Formula  Symmetry  measured  Method  Result
VMn₂Ga₅  I4/mmm, no. 139  -  r²SCAN  site moments (V) -1.91 μB; site moments (Mn) 3.28 μB
Zr₅CoZn₄  P4/mmm, no. 123  -  r²SCAN  site moments (Co) 1.65 μB
BaCo2(AsO4)2  R-3  ordered moment 2.5 μB (single crystal, for Co, 1.8 K, VSM)  r²SCAN+U  site moments (Co) 2.62 μB
VRuIrGa  F-43m, no. 216  -  r²SCAN  site moments (V) 1.03 μB; site moments (Ru) -0.10 μB
C₆H₁₆Br₆N₄O₄Re  P-1, no. 2  -  r²SCAN+rVV10  site moments (Re) 1.98 μB
η-Mo₃Fe₃N  Fd-3m, no. 227  -  r²SCAN  site moments (Mo) 0.07 μB; site moments (N) 0.04 μB
Ta₆VFe₅  Cmmm, no. 65  -  r²SCAN  site moments (V) 0.45 μB
Rb₃PuO₄(OH)₂·H₂O  P2₁/c, no. 14  -  r²SCAN+U  site moments (Pu) 0.99 μB